Computed values

crystal  symmetry  case  experiment  theory  result
Cu3ZnGa3  R-3m  -  -  r²SCAN  formation energy -0.07 eV/atom
Re2SiO6  P-31m  -  -  GGA-PBEsol  net magnetic moment 0.00 μB/atom
tetragonal tantalum dioxybromide (TaO2Br)  P4/mmm  -  -  r²SCAN  electronic permittivity 4.32; lowest optical vibration at Γ 14 cm⁻¹; highest vibration at Γ, with the longitudinal shift 972 cm⁻¹; mean frequency of the polar vibrations 89 cm⁻¹
alpha-GeTe  R3m  temperature: 300  thermal conductivity = 7 W/(m K) (300 K)  Boltzmann equation in r2SCAN+rVV10  mean lattice thermal conductivity at 300 K by the Boltzmann equation in r2SCAN 3.96 W/(m K); lattice thermal conductivity in its worst direction at 300 K by the Boltzmann equation in r2SCAN 2.73 W/(m K); ratio of the best direction's lattice thermal conductivity to the worst's at 300 K by the Boltzmann equation in r2SCAN 1.68; mean width of the phonons, as a share of their frequency, at 300 K by the Boltzmann equation in r2SCAN 1.58 %; share of the lattice thermal conductivity that is tunnelling between modes at 300 K by the Boltzmann equation in r2SCAN 1.64 %
layered perovskite distrontium ruthenate  -  -  volume = 13.64 Å³/atom (diffraction)  r²SCAN  volume 13.7 Å³/atom
CsHf3Bi5  P6/mmm  spin-orbit: if heavy  -  the Boltzmann equation for a metal (on r2SCAN's electron-phonon coupling, with PBEsol's spin-orbit correction)  phonon-limited resistivity at 300 K in r2SCAN, with any correction for spin-orbit coupling 63.93 μΩ cm; phonon-limited resistivity at 300 K along the best direction 43.04 μΩ cm; ratio of the highest to the lowest resistivity by direction 50.55; mean free path of electrons at 300 K in r2SCAN, with any correction for spin-orbit coupling 3.8 nm; Drude lifetime of the electrons at 300 K in r2SCAN, with any correction for spin-orbit coupling 6.6 fs; resistivity at 300 K of a square wire 8 nm wide in r2SCAN, with any correction for spin-orbit coupling 52.4 μΩ cm
orthorhombic niobium gallium silicide NbGaSi  Cmcm  gap: HSE06  -  r2SCAN+D4, with independent particles  thickness for an optical density of 3 at 193 nm 32 nm; film's refractive index n at 193 nm 1.98; film's extinction coefficient k at 193 nm 3.24
orthorhombic potassium sodium platinum telluride KNaPtTe  Pmmn  (010) surface  -  r²SCAN  ionization energy 1.35 eV
MgZr3N4  Pm-3m  -  -  r²SCAN  volume 11.7 Å³/atom
tetragonal Li2Zn3Ge3O4N4  P-4  temperature: 300, mass of: Li, mass: 69.0  -  Boltzmann equation in PET-MAD, on a structure that the potential relaxed and DFT didn't, with Li's mass set to 69  share of the lattice thermal conductivity that is tunnelling between modes at 300 K by the Boltzmann equation in a learned potential, with one element's mass changed 1.44 %; share of the heat-carrying phonons' scattering that is by four-phonon collisions at 300 K by the Boltzmann equation in a learned potential, with one element's mass changed 4.1 %; free path beyond which half of the heat is carried at 300 K by the Boltzmann equation in a learned potential, with one element's mass changed 93.5 nm; lattice thermal conductivity along a at 300 K by the Boltzmann equation in a learned potential, with one element's mass changed 17.96 W/(m K); lattice thermal conductivity along b at 300 K by the Boltzmann equation in a learned potential, with one element's mass changed 17.96 W/(m K); lattice thermal conductivity along c at 300 K by the Boltzmann equation in a learned potential, with one element's mass changed 9.47 W/(m K)
Cu3GeO4  C2/m  -  -  r²SCAN  calculated band gap 0.68 eV
AlSiPN4  P21/m  temperature: 300, grain: 20  -  r²SCAN  lattice thermal conductivity along c at 300 K by the Boltzmann equation in r2SCAN 66.14 W/(m K)